Ba2Cr3NiAs4 (C2/m) | DFT-r2SCAN | volume per atom 22 Å^3/atom
RbFe(SeO3)(SeO4) (R-3m) | r2SCAN+U | volume per atom 16 Å^3/atom [experimental value: volume 15.41 Å³/atom (diffraction)]
Na2WBr6 (R-3) | r2SCAN+rVV10 | volume per atom 29 Å^3/atom
Ba2MnTcO6 (P-3m1) | r2SCAN+U | volume per atom 13 Å^3/atom
BaPt5Pb3 (Cmcm) | DFT-r2SCAN | volume per atom 23 Å^3/atom
Li14Sr2Ga3 (R32) | DFT-PBEsol | volume per atom 21 Å^3/atom
Sr2MnNiSi2 (P4/nmm) | DFT-r2SCAN | volume per atom 22 Å^3/atom
CaNpF6 (P-6m2) | DFT-r2SCAN | volume per atom 12 Å^3/atom
Li2BaPd (P4/nmm) | DFT-PBE | volume per atom 27 Å^3/atom
EuHfO2(PO4) (Fmm2) | DFT-r2SCAN | volume per atom 12 Å^3/atom
CsLiWO4 (F-43m) | DFT-HSE06 | volume per atom 22 Å^3/atom
K3N (P4/mmm) | r2SCAN+rVV10 | volume per atom 44 Å^3/atom [experimental value: K3N (P63/mcm): volume 49.98 Å³/atom (diffraction)]
RbCuNiF6 (Imma) | DFT-r2SCAN | volume per atom 14 Å^3/atom
CaMnAs (P4/nmm) | DFT-PBE | volume per atom 20 Å^3/atom
C14 Laves phase ScTc2 (P63/mmc) | DFT-r2SCAN | volume per atom 17 Å^3/atom
ScNi2B2C (I4/mmm) | DFT-r2SCAN | volume per atom 10 Å^3/atom
Sr3Fe8Ge2As6 (Cmm2) | DFT-r2SCAN | volume per atom 21 Å^3/atom
Gd2Pd2Bi (P4/mbm) | DFT-r2SCAN | volume per atom 23 Å^3/atom
Ti2Ta3Pt3 (P63/mcm) | DFT-r2SCAN | volume per atom 17 Å^3/atom
MnVF6 (R-3) | DFT-PBE | volume per atom 14 Å^3/atom
BaAgSb (P-6m2) | DFT-r2SCAN | volume per atom 32 Å^3/atom [experimental value: BaAgSb (P63/mmc): volume 30.99 Å³/atom (diffraction)]
CaAu2Al (P63/mmc) | DFT-r2SCAN | volume per atom 21 Å^3/atom
ArCuF (P4/nmm) | r2SCAN+D4 | volume per atom 22 Å^3/atom
KZr2Ga2Te2 (I4/mmm) | DFT-r2SCAN | volume per atom 25 Å^3/atom
CoMn2F6 (P-1) | r2SCAN+U | volume per atom 13 Å^3/atom
LaIrP (I41md) | DFT-r2SCAN | volume per atom 21 Å^3/atom
Sr2CrVO6 (Fm-3m) | r2SCAN+U | volume per atom 11 Å^3/atom
S8O (Cm) | r2SCAN+D4 | volume per atom 25 Å^3/atom [experimental value: S8O (Pca21): volume 23.66 Å³/atom (diffraction)]
Th2RuSi3 (Fmmm) | DFT-r2SCAN | volume per atom 21 Å^3/atom
MgNb2N (P63/mmc) | r2SCAN+rVV10 | volume per atom 15 Å^3/atom
Ca5V2N6 (C2/m) | r2SCAN+rVV10 | volume per atom 15 Å^3/atom
TiNiGe (P63mc), NSP calculation | DFT-r2SCAN | volume per atom 14 Å^3/atom